## Ti2CuAl (space group Pmmm)
PET-OMat-S (machine-learned potential) results
ΔHf: -0.23 eV/atom

## C49 HfGe₂
PBE results
remark: doubtful: it includes the strain energy of another functional's geometry
ΔHf: -0.46 eV/atom

## rutile GeO2 (space group P42/mnm)
SevenNet-l3i5 (machine-learned potential) results
ΔHf: -1.61 eV/atom
observed: formation enthalpy = -580.1 kJ/mol, or -2.004 eV/atom (298.15 K)

## tetragonal BaNi2As2 (space group I4/mmm)
PBEsol results
ΔHf: -0.70 eV/atom

## Fe₉CoPt₂ (space group P2/m, no. 10)
MACE-MPA-0 (machine-learned potential) results
ΔHf: -0.05 eV/atom

## Zr3Al (space group P63/mmc)
PBEsol results
ΔHf: -0.30 eV/atom

## Nb4AsP3 (space group C2)
r2SCAN+rVV10 results
remark: doubtful: it includes the strain energy of another functional's geometry
ΔHf: -1.03 eV/atom

## WAl₅ (space group P6₃22, no. 182)
LDA results
ΔHf: -0.17 eV/atom

## Mg3SSe2 (space group I-4m2)
PBE+D3(BJ) results
remark: doubtful: it includes the strain energy of another functional's geometry
ΔHf: -1.26 eV/atom

## BiSbSeTe2 (space group C2/m)
PBEsol+D3(BJ) results
ΔHf: -0.26 eV/atom

## PdNiGaAl (space group P4mm)
PBEsol results
ΔHf: -0.64 eV/atom

## Ge₅Si₂C₅ (space group Pm, no. 6)
PET-OMat-S (machine-learned potential) results
ΔHf: 0.46 eV/atom